Simulation summary

| compound | space group | case | functional | remark | result | experiment |
|---|---|---|---|---|---|---|
| V₃B₂ | P4/mbm | - | HISS | - | cell volume per atom 9.5 Å3/atom | volume = 10.02 Å³/atom (diffraction) |
| W₃S₅Se | P3m1 | - | HSE06+D3(BJ) | doubtful | average electron effective mass 0.48 mₑ | - |
| La4Sb2S3 | P-3m1 | - | optB88-vdW | doubtful: the gap is so narrow that the bands may be inverted | average electron effective mass 0.50 mₑ | - |
| AlB₂N₃ | I4̄m2 | +1% biaxial strain parallel to (001) | hybrid DFT (HSE06) | - | calculated direct gap E_g,dir 4.927 eV | - |
| 1T-tantalum(IV) selenide | - | +2% axial strain in the [11̄00] direction | rev-vdW-DF2 | - | cell volume per atom 22.4 Å3/atom | unstrained TaSe2 (P63/mmc): volume = 21.67 Å³/atom (diffraction) |
| BaMo2O4 | Imma | - | r²SCAN0 | doubtful: it relaxed to a cell whose proportions differ from the given one's by over 8% | net spin moment 0.00 μ_B/atom | - |
| Ta₂W₂Mo | I4mm | - | DFT (LDA) | - | E_form -0.13 eV per atom | - |
| Pd₁₀ZnCd | C2/m | - | MACE-MPA-0 (machine-learned potential) | - | cell volume per atom 15.7 Å3/atom | - |
| GeSi2 | I41/amd | -2% uniaxial strain along [100] | DFT (r2SCAN) | - | calculated bandgap energy 0.53 eV | - |
| SnS₂ (stannic sulfide) | I4̄2d | - | DFT (PBEsol) | - | cell volume per atom 27.5 Å3/atom | - |
| TaAlB4 | P6/mmm | - | HSE12s | - | DOS near E_F (about ±0.2 eV) 0.111 states/eV per atom; Hill-averaged shear modulus G_H 191.2 GPa; E_VRH 455.0 GPa; elastic stiffness c11 705.7 GPa; elastic stiffness c12 115.0 GPa; elastic stiffness c13 39.96 GPa | - |
| Cd₂ZnTe₃ | Imm2 | - | PBEsol+D3(BJ) | - | calculated bandgap energy 0.70 eV | - |